- SiC7 (P-43m): Tersoff (force field) polycrystalline transverse sound velocity 10.19 km/s, Debye temperature (elastic) 1760 K
- Cu3Au-type TiZn3, (111) surface plane, 11.1 Å thick film: WC density of electronic states g(E) within roughly 0.2 eV on either side of the Fermi level 0.819 states/eV per atom
- MgPbF4 (P4/mmm): r2SCAN effective mass of electrons 0.89 m₀
- RhCo4Ni2 (R3m), (11-20) surface plane, 6.4 Å thick film: PBE specific surface energy 2.23 J m-2
- CoNiO4 (P2/m): PBEsol magnetic moment per atom 0.15 Bohr magnetons per atom
- Ti2Se2STe (P3m1): LDA atomic volume 21.3 Å³ per atom
- MgHg4S5 (I-4m2), substitutional P on the S site (P_{S}) (site 2 of 3), with 10% phosphorus: PBEsol (remark: doubtful) total spin moment ms of the cell 0.334 Bohr magnetons, maximum atom-resolved spin moment 0.069 Bohr magnetons
- CdZn2O3 (R3): SevenNet-0 (machine-learned potential) atomic volume 13.8 Å³ per atom
- beta-lead(II) oxide, freestanding sheet, 2 ML: HSE06@PBE calculated minimum direct band gap 3.559 eV; vs observed: bulk PbO (P4/nmm): smallest direct gap = 2.84 eV (300 K, optical absorption)
- ZrCoNiSi2 (I-4m2), (100) surface plane, 3.7 Å thick film: LDA magnetic moment per atom 0.00 Bohr magnetons per atom
- ZrVSi (P4/nmm): LDA (remark: doubtful: it includes the strain energy of another functional's geometry) ΔHf -0.78 eV per atom
- NiTeSe (P3m1), (11-20) surface plane, 9.3 Å thick film: LDA density of electronic states g(E) within roughly 0.2 eV on either side of the Fermi level 0.539 states/eV per atom